Within r2SCAN meta-GGA, zinc carbodiimide (I-42d, tetragonal) (uniaxially strained by -1.5% along [110]) is found to have an energy relative to the unstrained cell of 0.504 meV/atom and a uniaxial stress, positive in tension of -0.819 GPa.

Within GW (G0W0@r2SCAN), ZnSr2Te2F2 (P-4m2, tetragonal) is found to have a calculated band gap of 3.26 eV.

Within r2SCAN+rVV10, Sn2Pb2SeTe3 (R-3m, rhombohedral) (remark: doubtful) is found to have a hole mass (harmonic mean over directions) of 0.067 m_e.

TiSiN2O (Cc, monoclinic) was studied in GGA-PBEsol, where its formation energy equals -1.80 eV/atom.

Within GGA-PBEsol, zirconium fluoride (Fdd2, orthorhombic) is found to have a static dielectric constant of 9.1.

BaCsCO3F (P-6m2, hexagonal) was studied in HSE06+BSE, where its binding energy of the lowest direct exciton equals 1.925 eV and its refractive index at 589 nm with excitons equals 1.685.

BaMg2Sb2 (P-3m1) was studied in r2SCAN meta-GGA, where its volume equals 32.6 Å³/atom. Measurements on it find a volume of 31.92 Å³/atom (diffraction).

Within DFT-LDA, InV2 (I4/mmm, tetragonal) is found to have a density of states within about 0.2 eV of the Fermi level of 0.688 states/eV per atom and a mean Fermi velocity of 3.520 10⁵ m/s.